First-principles data

Q: What does PBE0 give for rhombohedral lanthanum aluminium oxide (+2.25% uniaxial strain along [11-20], other dimensions held)?
A: The calculated minimum direct band gap is 6.040 eV.
In the lab, unstrained LaAlO3 (perovskite, R-3c) shows a band gap of 5.6 eV.

Task: estimate the PW91 result for Mg2CdZnO4 (P4mm) (+1.6% uniaxial strain along [110]).
Answer: calculated minimum direct band gap 2.183 eV

Task: estimate the DFT (PBEsol) result for ScHf2TaO8 (I-4) (+3% biaxial strain in the (001) plane).
Answer: calculated minimum direct band gap 3.710 eV

Q: What does HSE06@PBE give for Ge3Si3N8 (R3, #146) (+2% biaxial strain in the (10-10) plane)?
A: The calculated minimum direct band gap is 4.266 eV.

Task: estimate the DFT (PBEsol) result for ScGa3Al2N6 (P3m1, #156) (at 2 GPa).
Answer: calculated minimum direct band gap 2.675 eV

Q: What does HSE06@PBE give for plumbous oxide (PbO) (Pmn21, #31) (-0.75% biaxial strain in the (010) plane)?
A: The calculated minimum direct band gap is 2.639 eV.
When unstrained PbO (P4/nmm) is measured, the smallest direct gap is 2.84 eV (300 K, optical absorption).

Task: estimate the PBE0@PBE result for CsTlI2 (P-3m1, #164).
Answer: calculated minimum direct band gap 4.501 eV

Task: estimate the DFT (PBEsol) result for SiGe5N8 (Pm).
Answer: calculated minimum direct band gap 2.306 eV

Task: estimate the HSE06 hybrid DFT result for germanium(IV) oxide (GeO2) (I41/amd, #141).
Answer: calculated minimum direct band gap 4.398 eV
Measurements on GeO2 (rutile, P42/mnm) find a band gap of 4.68 eV (10 K, optical absorption).

Task: estimate the DFT-LDA result for In2B4N3P3 (Amm2, #38) (at 4 GPa) (remark: doubtful: the gap is so narrow that the bands may be crossed or inverted).
Answer: calculated minimum direct band gap 0.317 eV

Q: What does PW91 give for PbTiO2S (P4mm, #99)?
A: The calculated minimum direct band gap is 1.481 eV.

Q: What does HSE06 hybrid DFT give for half-Heusler HfNiSi (-1.5% biaxial strain in the (001) plane)?
A: The calculated minimum direct band gap is 1.507 eV.

Task: estimate the GLLB-SC result for CdZnTiSe4 (I-4, #82) (+3% biaxial strain in the (001) plane).
Answer: calculated minimum direct band gap 2.222 eV

Task: estimate the HSE06@PBE result for LiZn2InTe4 (I-42m, #121) (at 0.5 GPa).
Answer: calculated minimum direct band gap 1.973 eV

Q: What does HSE06 hybrid DFT give for Na2Sb4O11 (R-3c)?
A: The calculated minimum direct band gap is 2.766 eV.

Q: What does HSE06 hybrid DFT give for HfTiS4 (P21/m, #11)?
A: The calculated minimum direct band gap is 1.404 eV.

Q: What does HSE06 hybrid DFT give for caustic soda (NaOH) (P4/nmm, #129)?
A: The calculated minimum direct band gap is 4.547 eV.

Task: estimate the GW (G₀W₀@PBE) result for elpasolite Rb2NaYF6.
Answer: calculated minimum direct band gap 9.959 eV

Q: What does PBE+D3(BJ) give for W3MoS3Se5 (P3m1, #156) (-2.4% biaxial strain in the (0001) plane)?
A: The calculated minimum direct band gap is 1.203 eV.

Q: What does HSE06 hybrid DFT give for cristobalite-like boron orthophosphate?
A: The calculated minimum direct band gap is 9.535 eV.

Task: estimate the HSE06 hybrid DFT result for CdHgSe2 (P3m1).
Answer: calculated minimum direct band gap 0.318 eV

Task: estimate the PBEsol0 result for SrFe2P4O14 (P-1) (spins alternating (001) planes).
Answer: calculated minimum direct band gap 4.589 eV and maximum site-projected spin moment 4.091 μB

Q: What does PBE0@PBE give for LaLiH2F2 (R3m, #160) (at 8 GPa)?
A: The calculated minimum direct band gap is 4.606 eV.

Q: What does HSE06+D3(BJ) give for RbKAl2F8 (Cmmm)?
A: The calculated minimum direct band gap is 9.540 eV.